{"compound": "O8Si3Sn", "space_group": "Cmmm", "method": "PET-MAD-S 1.6 (machine-learned potential)", "volume [Å³/atom]": 9}
{"compound": "In2AsPO8", "space_group": "C2", "method": "PBE", "remark": "doubtful", "hole mass (harmonic mean over directions) [m_e]": 2.485}
{"compound": "CdHgSe3Zn", "space_group": "P3m1", "method": "SCAN", "mean electron effective mass [m_e]": 0.04}
{"compound": "boron nitride (BN)", "space_group": "F-43m", "system": "at p = 1.5 GPa", "method": "MS2", "volume [Å³/atom]": 6, "measured": "BN (F-43m) at ambient pressure: volume 5.91 Å³/atom (diffraction)"}
{"compound": "CoF4Li", "space_group": "P21/c", "system": "ε_[100] = +1%, uniaxial", "method": "RPBE", "remark": "not the ground state", "largest spin moment on one atom [μB]": 3.105, "measured": "CoF4Li (P21/c): ordered moment 3.62 μB (for Co, at 2 K, by neutron diffraction, on a powder)"}
{"compound": "InN5Sc3Y", "space_group": "Imm2", "system": "at p = 15 GPa", "method": "PBE", "calculated smallest direct gap [eV]": 0.816}
{"compound": "Ca2Sb2Te5", "space_group": "P-3m1", "method": "PBE+D3(BJ)", "hole mass (harmonic mean over directions) [m_e]": 0.189}
{"compound": "CuNbO7Se2", "space_group": "Cmcm", "method": "LDA", "calculated smallest direct gap [eV]": 0.317}